PBE run on MnPd2Sb (Pm-3m) finished: volume = 17 Å³ per atom [experiment: MnPd2Sb (Fm-3m): volume = 16.57 Å³/atom (diffraction)]
PBEsol run on tin monocarbide (No. 216), on the lattice of TiC finished: bulk modulus = 321 GPa